{"formula": "Al₂O₃", "sg": "Pna2₁", "xc": "PET-MAD-S 1.6 (machine-learned potential)", "V/N [Å3/atom]": 9.0, "lab value": "volume 8.97 Å³/atom (diffraction)"}
{"formula": "ZrHfS2Se2", "sg": "P-3m1", "xc": "PBE+D3(BJ)", "V/N [Å3/atom]": 22.9}
{"formula": "Mg₂Sn₃CdO₆", "sg": "P4mm", "xc": "PBE+D3(BJ)", "V/N [Å3/atom]": 15.7}
{"formula": "cubic GeS", "sg": "Fm3̄m", "xc": "PET-OMat-S (machine-learned potential)", "V/N [Å3/atom]": 20.1, "lab value": "GeS (Pnma): volume 20.54 Å³/atom (diffraction)"}